Simulation summary

SCAN run on K2TiNbO6 (space group Fm-3m) finished: formation energy = -2.6 eV per atom
hybrid DFT (HSE06) run on LiAgGeO3 (space group P212121) finished: ρ_calc = 5.179 g/cm^3, mean NN distance = 1.870 Å, a = 4.698 Å, length of lattice vector b = 6.331 Å, cell length c = 10.15 Å, average distance between Ag and its 2 nearest neighbours = 2.314 Å
vdW-DF2 run on NaSrCdBi (space group F-43m) finished: formation energy = -0.6 eV per atom
rev-vdW-DF2 run on YPtGe (space group P63mc) finished: average DOS within approximately ±0.2 eV of the Fermi level = 0.565 states/eV per atom
Tersoff (force field) run on hexagonal-diamond Ge (space group P63/mmc), -1.5% uniaxial strain along [1-100] finished: volume per atom = 22 A^3/atom; vs measured: unstrained Ge (Fd-3m): volume 22.64 Å³/atom (298 K, diffraction)
DFT (PBEsol) run on BaEuRu2Ir2Ge4 (space group C222) finished: net magnetic moment μ = 0.7 μ_B/atom
PET-OMat-S (machine-learned potential) run on CrCdInF6 (space group P312) finished: lowest optical-branch frequency at the BZ center (negative for an imaginary mode) = 54.67 1/cm
PET-MAD-S 1.6 (machine-learned potential) run on L12 NbIr3, +3% [110] uniaxial strain (remark: without LO-TO splitting) finished: top zone-centre optical mode = 171 1/cm
DFT (r2SCAN) run on In5NP3As (space group Imm2) finished: a = 4.094 Å, length of lattice vector b = 4.095 Å, cell length c = 28.45 Å, ρ_calc = 5.264 g/cm^3, mean NN distance = 2.467 Å, smallest first-neighbour distance of nitrogen = 2.281 Å
RPA@r2SCAN run on Sc2InAlN4 (space group P4mm) finished: formation energy = -1.3 eV per atom
RPA@r2SCAN run on PdNiSi2 (space group Cm) finished: formation energy = -0.2 eV per atom
SevenNet-l3i5 (machine-learned potential) run on Mg2HgZn3O6 (space group P3m1) finished: lowest optical-branch frequency at the BZ center (negative for an imaginary mode) = 25.71 1/cm
rVV10 run on BiSb3STe5 (space group R3m) finished: formation energy = -0.2 eV per atom
PET-OMat-S (machine-learned potential) run on YPt3Ga4 (space group P4/mmm) finished: bulk elastic modulus = 113 GPa
DFT (PBEsol) run on K2CuAuO4 (space group Amm2) finished: volume per atom = 18 A^3/atom
DFT (PBEsol) run on BaCaPF (space group P4/nmm) (remark: without LO-TO splitting) finished: top zone-centre optical mode = 304 1/cm